Gd3Co6Ge2 (Im-3m) | PBE+U | mean atomic volume 15.9 Å3/atom
Cu₄ClI₃ (Cm) | PBEsol | mean atomic volume 24.3 Å3/atom
fct CoPt, collinear AFM, moments changing sign from one (001) plane to the next | PBEsol | mean atomic volume 12.9 Å3/atom [experiment: CoPt (P4/mmm): volume 13.34 Å³/atom (diffraction)]
NbWCN (P3m1), +0.75% equibiaxial strain in (0001) | MACE-MPA-0 (machine-learned potential) | mean atomic volume 10.7 Å3/atom
CoAg₂Cu (R3m), under uniaxial strain of -3% in the [0001] direction | EAM (force field) | mean atomic volume 14.4 Å3/atom
CoNi₃Si₄ (R3) | MACE-MPA-0 (machine-learned potential) | mean atomic volume 11.0 Å3/atom
Al2Ti (Immm) | EAM (force field) (remark: doubtful: it relaxed to a cell whose proportions differ from the given one's by over 8%) | mean atomic volume 17.3 Å3/atom [experiment: Al2Ti (Cmmm): volume 16.09 Å³/atom (diffraction)]
Cd₃ZnTe₄ (Cm), +3% equibiaxial strain in (001) | bond-order (force field) | mean atomic volume 33.3 Å3/atom